Calculated properties

LaScGa2 in P4/mmm, +1% uniaxial strain along [001], other dimensions held
functional: LDA
density of states within about 0.2 eV of the Fermi level: 0.597 states/eV per atom
mean Fermi velocity: 3.658 10⁵ m/s
energy relative to the unstrained cell: 0.786 meV/atom
uniaxial stress, positive in tension: 1.254 GPa

SnGeSi in P-1
functional: vdW-DF2
density of states within about 0.4 eV of the Fermi level: 0.050 states/eV per atom

triclinic NO2 in #2, under 2 GPa
functional: optPBE-vdW
volume: 11.9 Å³/atom
observed: NO2 (P21/c) at ambient pressure: volume 13.54 Å³/atom (228 K, diffraction)

H3BOF4 in P-1, at 3 GPa
functional: HSE06+D3(BJ)
lowest optical phonon at the zone centre (negative if imaginary): 89.02 cm⁻¹

YTiSe in P4/nmm
functional: TM
volume: 22.2 Å³/atom

Zn4NiAu in P4/mmm, on the lattice of Pt4NiAu
functional: HSE06
calculated band gap: 0.00 eV

hexagonal ScAgO2 in #194, under 12 GPa
functional: PBEsol
remark: without LO-TO splitting
highest zone-center phonon frequency: 737 cm-1

orthorhombic MgCa2S3 in #71
functional: MACE-MPA-0 (machine-learned potential)
bulk modulus: 60 GPa

Ba6In4AsP7 in P1
functional: r2SCAN
formation energy: -1.04 eV/atom

tetragonal CaLuS2 in #123
functional: HSEsol
calculated band gap: 0.00 eV

trigonal Zr4V2CN5 in #156
functional: PET-OMAD-S (machine-learned potential)
shear modulus (Hill average): 124.8 GPa
Young's modulus (Hill average): 319.4 GPa
elastic constant C11: 436.5 GPa
elastic constant C12: 150.2 GPa
elastic constant C13: 131.1 GPa
elastic constant C33: 479.0 GPa

lautite (CuAsS)
functional: PBEsol
lowest optical phonon at the zone centre (negative if imaginary): 43.03 cm⁻¹
mean lattice thermal conductivity at 300 K: 9.480 W/(m K)
mean lattice thermal conductivity at 300 K with a single isotope of each element: 9.539 W/(m K)

monoclinic Ti4C3 in #12, constrained to the V4C3 lattice
functional: HSE06
calculated band gap: 0.00 eV

tetragonal Sc2Co in #140
functional: HSE12s
calculated band gap: 0.00 eV

n = 2 Ruddlesden–Popper Sr3Ti2O7, +1.6% biaxial strain parallel to (001), zero out-of-plane strain
functional: MACE-MPA-0 (machine-learned potential)
energy relative to the unstrained cell: 6.651 meV/atom
mean in-plane stress, positive in tension: 4.796 GPa

hexagonal YPd2Al in #194, under 9 GPa
functional: HSE12
density of states within about 0.2 eV of the Fermi level: 0.417 states/eV per atom